Computed values

| formula | space group | method | result | experiment |
|---|---|---|---|---|
| LaSc3Te6 | P2_1/m | r2SCAN+rVV10 | lattice thermal conductivity along a at 300 K by the Boltzmann equation in r2SCAN 1.22 W/(m K); lattice thermal conductivity along b at 300 K by the Boltzmann equation in r2SCAN 2.69 W/(m K); lattice thermal conductivity along c at 300 K by the Boltzmann equation in r2SCAN 1.72 W/(m K); free path beyond which half of the heat is carried at 300 K by the Boltzmann equation in r2SCAN 21.4 nm; mean lattice thermal conductivity with one isotope of each element at 300 K by the Boltzmann equation in r2SCAN 1.89 W/(m K); share of the heat-carrying phonons' scattering that is by four-phonon collisions at 300 K by the Boltzmann equation in r2SCAN 5.4 % | - |
| BaCu2SiS4 | I222 | r2SCAN+rVV10 | energy of formation -1.06 eV/atom | - |
| AsSe2 | C2 | r2SCAN+rVV10 | density 4.87 g/cm³; energy above competing phases 15 meV/atom; cohesive energy 2.92 eV/atom | - |
| AuPb3 | I-42m | r2SCAN+rVV10 | energy of formation -0.06 eV/atom | formation enthalpy = -6.41 kJ/mol (at 298 K, by solution calorimetry in liquid lead) |